At the GGA-PBEsol level, Mg3AlSn4 [Pmmm, No. 47] shows a formation energy of -0.1 eV/atom.
According to GGA-PBEsol, Mg3HfTi2Cu6 [Cmmm, No. 65] has a formation energy of -0.1 eV/atom.
According to SevenNet-0 (machine-learned potential), BaSnCu2P2 [P-3m1, No. 164] has a formation energy of -0.4 eV/atom.
According to r²SCAN+D3(BJ), TaMo2S3Se3 [Cm, No. 8] (remark: doubtful: it includes the strain energy of another functional's geometry) has a formation energy of -1.0 eV/atom.
According to r²SCAN, Cd2PbSiP4 [I-42m, No. 121] has a formation energy of -0.1 eV/atom.
At the TM level, FeIr3 [I4/mmm] shows a formation energy of 0.0 eV/atom.
At the MS-PBEl level, Y4SiGeTe2 [Imma, No. 74] (ordered Imma structure with 62% unlike-atom pairs) (remark: doubtful: it includes the strain energy of another functional's geometry) shows a formation energy of -1.2 eV/atom.
At the N12 level, Ca4Sn3O10 [I4/mmm, No. 139] shows a formation energy of -2.2 eV/atom.
According to HSE, ZrTl6 [Fm-3m] has a formation energy of 0.1 eV/atom.
When NaTaO3 (orthorhombic perovskite, Pnma) is measured, the formation enthalpy is -1378 kJ/mol (powder, 298 K, oxide melt solution calorimetry with thermochemical cycle). At the MACE-MPA-0+D3(BJ) (machine-learned potential) level, NaTaO3 [Fd-3m, No. 227] shows a formation energy of -2.7 eV/atom.
At the GGA-PBEsol level, La3Cu4Sn4 [I-43m, No. 217] shows a formation energy of -0.4 eV/atom.
At the LAK level, InRuNi2C [P4/mmm, No. 123] (remark: doubtful: it includes the strain energy of another functional's geometry) shows a formation energy of 0.0 eV/atom.
At the r²SCAN level, Mg2HfSbO6 [R3, No. 146] shows a formation energy of -2.7 eV/atom.
According to HSE, Ti2InGa [P4/mmm, No. 123] (remark: doubtful: it includes the strain energy of another functional's geometry) has a formation energy of -0.4 eV/atom.
At the SevenNet-l3i5 (machine-learned potential) level, Ti3TaCo4 [P4/mmm] shows a formation energy of -0.4 eV/atom.
According to MS0, TaV3Cu4 [Pmm2, No. 25] has a formation energy of 0.1 eV/atom.
According to HSE, Sn8S3Se4Te [P4/mmm, No. 123] (remark: doubtful: it includes the strain energy of another functional's geometry) has a formation energy of -0.3 eV/atom.
At the MS1 level, In5Ga2As2Sb5 [R3m] (remark: doubtful: it includes the strain energy of another functional's geometry) shows a formation energy of -0.1 eV/atom.
At the r²SCAN level, CoAg6 [R-3m] shows a formation energy of 0.2 eV/atom.
According to GGA-PBEsol, NbWRu2Ni2 [Imm2] has a formation energy of 0.0 eV/atom.
According to GGA-PBEsol, LaAg2Ga2 [I4/mmm, No. 139] has a formation energy of -0.4 eV/atom.
According to LDA, SrPdF5 [Immm, No. 71] (remark: doubtful: it includes the strain energy of another functional's geometry) has a formation energy of -2.7 eV/atom.
At the LDA level, Al6N2P3Sb [Pm, No. 6] (remark: doubtful: it includes the strain energy of another functional's geometry) shows a formation energy of -0.6 eV/atom.
According to r²SCAN, V2Pt6B [Fm-3m] has a formation energy of -0.4 eV/atom.
At the LDA level, LaGeTaO6 [P42nm, No. 102] (remark: doubtful: it includes the strain energy of another functional's geometry) shows a formation energy of -2.9 eV/atom.
According to GGA-PBEsol, RuTa3 [P21/m, No. 11] (remark: doubtful: it relaxed to a cell whose proportions differ from the given one's by over 8%) has a formation energy of -0.2 eV/atom.
At the HSE level, CdCoO2 [P4/nmm] (remark: not the ground state; doubtful: it includes the strain energy of another functional's geometry) shows a formation energy of -1.0 eV/atom.
At the GGA-PBEsol level, Ni2N [Pbcn, No. 60] shows a formation energy of 0.1 eV/atom.
According to PET-MAD-S 1.6 (machine-learned potential), Rb2CaBr2I2 [I4/mmm, No. 139] has a formation energy of -2.1 eV/atom.
At the PET-OMat-S (machine-learned potential) level, MgZrCo2 [Fm-3m, No. 225] shows a formation energy of -0.2 eV/atom.
At the BLYP level, Mg2Sc2Ti [I4/mmm] (remark: doubtful: it includes the strain energy of another functional's geometry) shows a formation energy of 0.0 eV/atom.
At the HSE level, Ta4TiVFe2 [P4/mmm, No. 123] (remark: doubtful: it includes the strain energy of another functional's geometry) shows a formation energy of 0.1 eV/atom.